According to PBEsol, WMoNi2 (Pmm2, no. 25) ((100) in-plane biaxial strain of +1.6%) has a volume of 13.1 Å³/atom.
At the LDA level, Al5P2As3 (R3m, no. 160) shows a volume of 21.4 Å³/atom.
At the LDA level, Ti2PtNiSi4 (Pm, no. 6) ((001) in-plane biaxial strain of -0.5%) shows a volume of 14.1 Å³/atom.
According to PBE, Ga4AsSb3 (Amm2, no. 38) (+1% strain applied along the [010] axis) has a volume of 28.6 Å³/atom.
According to PBE+D3(BJ), GaInAsSb (R3m) has a volume of 29.2 Å³/atom.
At the PET-OMat-S (machine-learned potential) level, TiCo (Pm-3m) (at 8 GPa) shows a volume of 12.6 Å³/atom.
In the lab, Zn2SiO4 (R-3) shows a volume of 12.42 Å³/atom (diffraction). At the rigid-ion Morse (force field) level, Zn2SiO4 phase II shows a volume of 11.3 Å³/atom.
When NaSb (P21/c) is measured, the volume is 29.80 Å³/atom (diffraction). At the optB88-vdW level, NaSb (P4/mmm, no. 123) shows a volume of 26.6 Å³/atom.